Computed values

Q: What does r2SCAN+D4 give for NH4PCl4 [P-1]?
A: The cell volume per atom is 17.9 Å3/atom.

Task: estimate the DFT (r2SCAN) result for Na2CaZnAs2 [Pmc21].
Answer: ρ 3.81 g/cm3 and cohesive energy 2.74 eV atom⁻¹

Q: What does DFT (r2SCAN) give for NaCa2Co3O9 [P-3c1] (remark: the magnetic order is undecided)?
A: The net magnetic moment μ is 0.55 μB/atom.

Task: estimate the hybrid DFT (HSE06) result for K2Mg(CO3)2 [R-3m].
Answer: calculated E_gap 6.17 eV

Task: estimate the DFT (r2SCAN) result for NaCuSe [P6_3/mmc].
Answer: bulk modulus K 44 GPa

Task: estimate the r2SCAN+U+rVV10 result for RbCrCl3 [C2/c].
Answer: ΔE_f -1.75 eV atom⁻¹

Task: estimate the r2SCAN+rVV10 result for PuSBr [Pmmn].
Answer: calculated E_gap 0.72 eV

Q: What does hybrid DFT (HSE06) give for CrVO4-type iron phosphate?
A: The calculated E_gap is 3.45 eV.

Task: estimate the DFT-PBE result for Ta5Ir2B13 [P-6m2].
Answer: ΔE_f -0.52 eV atom⁻¹

Q: What does DFT (r2SCAN) give for Tl2Np2O7 [C2/m]?
A: The largest local moment is 0.86 Bohr magnetons, the magnetisation μ_0M is 0.00 T and the energy change from FM to the most stable non-FM ordering is -8 meV per magnetic atom.

Task: estimate the DFT-PBE result for Y4Sc2O9 [C2/m].
Answer: calculated direct gap E_g^dir 3.83 eV

Q: What does DFT (r2SCAN) give for K3VO4 [Cmc21]?
A: The cell volume per atom is 18.2 Å3/atom.
In the lab, K3VO4 (I-42m) shows a volume of 17.82 Å³/atom (diffraction).

Task: estimate the r2SCAN+rVV10 result for LiSn3SbTe5 [R3m].
Answer: ΔE_f -0.36 eV atom⁻¹

Q: What does DFT (r2SCAN) give for ScPdP [Pnma]?
A: The ΔE_f is -1.33 eV atom⁻¹.

Q: What does hybrid DFT (HSE06) give for NaBeP [P4/nmm]?
A: The calculated direct gap E_g^dir is 2.29 eV and the ρ is 2.22 g/cm3.

Q: What does DFT (r2SCAN) give for barium sulfate [F-43m]?
A: The ρ is 4.00 g/cm3, the formation energy ΔE_cp relative to the most competing phases is 152 meV/atom and the cohesive energy is 5.03 eV atom⁻¹.
When BaSO4 (Pnma) is measured, the cohesive energy is 2929 kJ/mol, or 5.06 eV per atom (298 K, enthalpy of atomisation at 298.15 K). When BaSO4 (orthorhombic, Pnma) is measured, the density is 4.5 g/cm³ (298 K).

Task: estimate the r2SCAN+rVV10 result for GdCCl [C2/m].
Answer: cell volume per atom 20.3 Å3/atom

Q: What does DFT (r2SCAN) give for ytterbium dicarbide [I4/mmm]?
A: The cell volume per atom is 14.0 Å3/atom.

Task: estimate the DFT (r2SCAN) result for MgMn [Pm-3m].
Answer: cell volume per atom 17.8 Å3/atom

Task: estimate the r2SCAN+U result for NiTaO4 [P2_1/c] (remark: the magnetic order is undecided).
Answer: largest local moment 1.10 Bohr magnetons, magnetisation μ_0M 0.00 T and energy change from FM to the most stable non-FM ordering 0.0 meV per magnetic atom

Task: estimate the DFT (r2SCAN) result for K2NaMoF6 [Fm-3m].
Answer: cell volume per atom 15.2 Å3/atom
Experiment gives K2NaMoF6 (Fm-3m) a volume of 15.36 Å³/atom (diffraction).

Task: estimate the r2SCANh result for Li2In2SiTe6 [Cc].
Answer: cell volume per atom 32.9 Å3/atom

Q: What does hybrid DFT (HSE06) give for K4NiO4 [I-4]?
A: The largest local moment is 1.20 Bohr magnetons and the magnetisation μ_0M is 0.14 T.

Q: What does r2SCAN+U give for RbLiCr2O4 [R-3m]?
A: The calculated direct gap E_g^dir is 3.26 eV.

Q: What does r2SCAN+U give for Sr2Fe2O5 [Pmmm] (remark: the magnetic order is undecided)?
A: The net magnetic moment μ is 0.89 μB/atom.

Task: estimate the DFT-PBE result for Sc5Be3B12 [P-6m2].
Answer: net magnetic moment μ 0.00 μB/atom

Task: estimate the the learned potential PET-MAD, at its own relaxed structure and not DFT's result for ZrTiSi [I4/mmm].
Answer: equilibrium volume predicted by a machine-learned interatomic potential 17.75 Å3/atom, ΔE_f (MLIP-only relaxation) -0.816 eV atom⁻¹ and ML-predicted energy above hull at the ML-relaxed geometry 19 meV/atom

Task: estimate the r2SCAN+rVV10 result for potassium hexabromoosmate [P2_1/c].
Answer: net magnetic moment μ 0.00 μB/atom

Q: What does hybrid DFT (HSE06) give for NaSrP [P-62m]?
A: The calculated E_gap is 2.04 eV.

Task: estimate the HSEsol result for rubidium tin trichloride [R3c].
Answer: net magnetic moment μ 0.00 μB/atom

Q: What does DFT (r2SCAN) give for Hf5Ga4Pb [P4/m]?
A: The ΔE_f is -0.43 eV atom⁻¹.

Task: estimate the DFT (r2SCAN) result for Mn2SnN4 [Fd-3m].
Answer: largest local moment 2.60 Bohr magnetons, magnetisation μ_0M 0.00 T and energy change from FM to the most stable non-FM ordering -11.9 meV per magnetic atom